Computed values

r²SCAN gives SrRuFeP2 in I-4m2 an enthalpy of formation of -0.85 eV per atom. r²SCAN gives CaBi2O4 in Fd-3m an enthalpy of formation of -1.72 eV per atom. r2SCAN+D3(BJ) gives TiSn2Te6 in R-3 a volume per atom of 30.4 Å³/atom. LDA predicts that Ru3CoAl4 in I4/mmm (+1.5% biaxial strain in the (110) plane) has an electronic DOS in a window of about ±0.2 eV centered on the Fermi energy of 0.662 states/eV per atom, a total energy per atom referenced to zero strain of 6.535 meV/atom and an avg. in-plane stress (+ = tension) of 5.293 GPa. PBEsol gives BaPdLiGa in R3m a B0 of 43 GPa. rSCAN gives Rb2SiH6 in Fm-3m (-2% biaxial strain in the (111) plane) a calculated bandgap energy of 2.44 eV. SevenNet-0 (machine-learned potential) predicts that Ba2GaAgO4 in P4/mmm (on the lattice of Ba2ScAgO4) has a c44 of 19.18 GPa, a Poisson's ratio (Voigt–Reuss–Hill average) of 0.305, a longitudinal sound velocity vl (polycrystalline) of 4.193 km/s, a transverse sound velocity vt of the polycrystalline aggregate of 2.221 km/s and an elastic-constant Debye temperature TD of 279.1 K. MACE-MPA-0 (machine-learned potential) predicts that MnFePt4Ga2 in P4/mmm has a wavenumber of the lowest-lying optical phonon at the Brillouin zone centre (negative if imaginary) of 55.88 cm-1. HSE06+D3 gives Xe in P63/mmc a CBM effective mass of 0.45 mₑ. OFR2 predicts that NiAg2CuIn2 in P3m1 (-4.5% biaxial strain in the (0001) plane, other dimensions held) has an electronic DOS in a window of about ±0.2 eV centered on the Fermi energy of 0.288 states/eV per atom. rev-vdW-DF2+U gives CrBrI2 in Amm2 (remark: not the ground state; doubtful: it includes the strain energy of another functional's geometry) a total energy with respect to the Ama2 structure of -0.110 meV/atom. MS1 gives Fe4Co3PtB4 in Amm2 an electronic DOS in a window of about ±0.4 eV centered on the Fermi energy of 0.437 states/eV per atom, a DOS spin polarization near EF of -26.20 % and a maximum site-projected spin moment of 2.493 μ_B. BLYP predicts that CsKInBi in R3m (at 2 GPa) has a CBM effective mass of 0.49 mₑ. PBEsol gives HfSe2 in Pca21 a calculated bandgap energy of 0.66 eV. Measurements on HfSe2 (1T octahedral layered, P-3m1) find a band gap of 1.13 eV. BEEF-vdW gives LaTiFe2Ge2 in P-3m1 a volume per atom of 17.5 Å³/atom. r²SCAN predicts that Zr2IrCo in R-3m has a volume per atom of 17.3 Å³/atom.